First-principles data

RPBE run on WMo7N8 (No. 8) finished: N(E) within ~0.4 eV of E_F = 0.403 states/eV per atom
r²SCAN run on fcc palladium finished: N(E) within ~0.2 eV of E_F = 2.058 states/eV per atom, mean Fermi speed = 2.916 10⁵ m/s, Voigt–Reuss–Hill shear modulus = 39.77 GPa, aggregate Young's modulus Y (VRH) = 111.4 GPa, C11 = 214.6 GPa, C12 = 171.6 GPa; vs experiment: shear modulus 43 GPa (polycrystal, 298 K, coarse-grained, ultrasonic), Young's modulus 117 GPa (cold worked), C11 226.1 GPa (single crystal, 300 K), C12 176.04 GPa (single crystal, 300 K)
PW91 run on RhCu2Al6 (No. 139), at 3 GPa finished: volume per atom = 16.2 Å³/atom
PBEsol run on WSSe, atomically thin sheet finished: a-axis lattice constant = 3.207 Å, average nearest-neighbor distance = 2.443 Å, vertical distance between the top and bottom atoms = 3.243 Å, shortest W–X distance (X in the first shell) = 2.405 Å, largest W–ligand distance in the first coordination shell = 2.519 Å
PET-OMat-S (machine-learned potential) run on Mn3PtNi8 (No. 123) finished: softest optical mode frequency at q = 0 (negative if unstable) = 95.19 cm-1
optB88-vdW run on SiSn (No. 216) finished: volume per atom = 28.4 Å³/atom
PBEsol run on Li3Cl2F (No. 139) finished: crystallographic density D_x = 2.161 g/cm³, average nearest-neighbor distance = 2.110 Å, a-axis lattice constant = 3.425 Å, c = 14.51 Å, Li-site bond distance averaged over the first neighbor shell = 2.266 Å
MACE-MPA-0 (machine-learned potential) run on SnHfSi2O8 (No. 6) finished: heat of formation = -2.62 eV per atom
PBE+D3(BJ) run on CdI2-type hafnium diselenide, biaxially strained by -1.5% in the (0001) plane (remark: without LO-TO splitting) finished: highest Γ-point phonon frequency = 228 cm-1
HSE06 run on rock-salt barium sulphide (No. 225), at 3 GPa finished: calculated smallest valence-to-conduction band gap at the same k-point = 3.207 eV; vs experiment: BaS (NaCl type, Fm-3m) at ambient pressure: smallest direct gap 3.94 eV (single crystal, 2 K, direct gap at X point)
PW91 run on GeBi2Sb2Te7 (P-3m1), +1.5% biaxial strain in the (0001) plane finished: calculated VBM–CBM gap = 0.19 eV
MACE-MPA-0 (machine-learned potential) run on KBiO2 (No. 166) finished: volume per atom = 18.2 Å³/atom; vs experiment: KBiO2 (C2/c): volume 18.92 Å³/atom (diffraction)
PBEsol run on Pt6STe5 (No. 8), +5.4% shear, axes [100] and [010] finished: average nearest-neighbor distance = 2.504 Å, shortest S–X distance (X in the first shell) = 2.342 Å, largest S–ligand distance in the first coordination shell = 2.344 Å
PBEsol run on 4H-silicon carbide, under uniaxial strain of +3% in the [0001] direction, other dimensions fixed finished: orientationally averaged effective hole mass (harmonic average) = 0.671 m0; vs experiment: unstrained SiC (4H, P63mc): hole mass 1 m_e (density-of-states)
PBE run on chalcopyrite CuGaSe2 (I-42d) (remark: without LO-TO splitting) finished: highest Γ-point phonon frequency = 231 cm-1; vs experiment: highest zone-centre phonon 273 cm⁻¹ (chalcopyrite, single crystal, E mode, Raman)
LDA run on AuNiO2 (No. 194), uniaxial [1-100] strain of +1.5% finished: total magnetic moment per atom = 0.13 μ_B/atom